{"formula": "ZnFeO3", "sg": "R3", "xc": "r2SCAN+U", "calculated Eg (direct) [eV]": 0.48}
{"formula": "zircon ScVO4", "experiment": "optical gap = 3.49 eV (77 K, lowest band of the luminescence excitation spectrum)", "xc": "HSE06", "calculated Eg (direct) [eV]": 4.17}
{"formula": "alpha-MoCl3", "xc": "HSE06", "calculated Eg (direct) [eV]": 3.34}
{"formula": "Ba(BrO3)2", "sg": "Fdd2", "xc": "r2SCAN", "calculated Eg (direct) [eV]": 5.09}